1. WIrO4 in P-421m, (100) surface, 6.9 Å film: GGA-PBE electronic DOS in a window of about ±0.2 eV centered on the Fermi energy 0.369 states/eV per atom
2. hexagonal KSn₂AsBr₂ in P6̄m2, hexagonal, (112̄0) surface plane, 4.2 Å slab: GGA-PBEsol mean nearest-neighbour distance 2.858 Å, height difference between the highest and lowest nuclei in the film 2.108 Å, closest atom–atom distance 2.762 Å
3. Mn2GaAl in Pmmm, (110) surface, 8.7 Å film: PW91 (remark: doubtful: it includes the strain energy of another functional's geometry) surface energy 1.52 J m-2
4. orthorhombic nickel monosilicide in Pmmn: PET-OMat-S (machine-learned potential) volume per atom 11.6 Å³/atom; vs lab value: NiSi (Pnma): volume 12.10 Å³/atom (diffraction)
5. Li2PdO2 in Immm, N substituting for O, 4.17% N: GGA-PBEsol total spin magnetic moment of the cell 1 μB, largest on-site spin moment 0.465 μB
6. monoclinic CoNi<sub>3</sub>Si<sub>4</sub> in P2<sub>1</sub>/m, (100) slab, thickness t = 7.7 Å: vdW-DF-cx (remark: doubtful: it includes the strain energy of another functional's geometry) surface energy 2.26 J m-2
7. triclinic CdZn<sub>5</sub>Te<sub>6</sub> in P1, v<sub>Te</sub><sup>×</sup> center (site 5 of 6), 24 atoms per supercell: r²SCAN calculated largest spacing between adjacent energy levels near the Fermi level 1.427 eV, calculated highest occupied to lowest unoccupied eigenvalue gap 1.427 eV
8. LiZnP in F-43m, Pb substituting for Li, 1 in 16: r²SCAN substitutional energy 5.35 eV